compound & space group & case & functional & volume per atom [Å³ per atom] & lab value \\
\hline
KNbTe2 & P-6m2 & - & PBEsol & 27 & - \\
trigonal Mg2Cd4S3Se3 & P3m1 & - & SevenNet-0 (machine-learned potential) & 27 & - \\
SnPb2O4 & P1 & - & LDA & 17 & - \\
trigonal Pb6SSe4Te & P3m1 & - & r2SCAN & 30 & - \\
BaCa3CdTe5 & Cm & - & PBEsol & 32 & - \\
trigonal InAl2BP4 & P3m1 & - & TM & 19 & - \\
tetragonal Ti-Mo-Rh compound Ti2Mo2Rh & I4/mmm & - & r2SCAN & 15 & - \\
tetragonal V-Ir-Rh compound VIr2Rh & P4/mmm & (110)-plane biaxial strain: +1% & PET-OMAD-S (machine-learned potential) & 14 & - \\
GaAlB2P4 & Pm & -1.6% biaxial strain in the (100) plane & r2SCAN & 16 & - \\
orthorhombic K2AuBr3Cl & Amm2 & - & HSE06 & 34 & - \\
L10 MnAl & - & - & rev-vdW-DF2 & 13 & - \\
tetragonal Rb2HfIBr5 & I4mm & - & r2SCAN & 36 & - \\
Heusler HfPd2Sn & Fm-3m & (001)-plane biaxial strain: +1.6% & PBEsol & 17 & - \\
tetragonal Ca-Mg-Pd compound CaMg2Pd3 & P4/mmm & - & r2SCAN & 18 & - \\
tetragonal TiNbSi2As2 & P4mm & - & SevenNet-0 (machine-learned potential) & 16 & - \\
orthorhombic ordered Ta0.5Nb0.5Sb & Pmm2 & - & r2SCAN+SOC & 21 & - \\
tetragonal Ta-Nb-Ru compound Ta2NbRu & P4/mmm & (100)-plane biaxial strain: -2.25% & HSEsol+SOC & 16 & - \\
hexagonal Ca-Rh-Al compound CaRhAl & P-62m & - & r2SCAN & 19 & - \\
triclinic ordered KInSi0.5Ge1.5O6 & P1 & - & r2SCAN & 13 & - \\
B4PAsSb2 & I-42m & +1.5% biaxial strain in the (001) plane & PBEsol & 15 & - \\
wurtzite BeO & - & (10-10)-plane biaxial strain: -1% & MS-B86bl & 7 & unstrained BeO (P63mc): volume 6.90 Å³/atom (diffraction) \\
tetragonal Ni-Au compound NiAu3 & P4/mmm & - & EAM (force field) & 16 & - \\
tetragonal Li2HgSiTe4 & I-42m & - & HISS & 30 & - \\
trigonal Hf2SnS3Te3 & P3m1 & - & rVV10 & 27 & - \\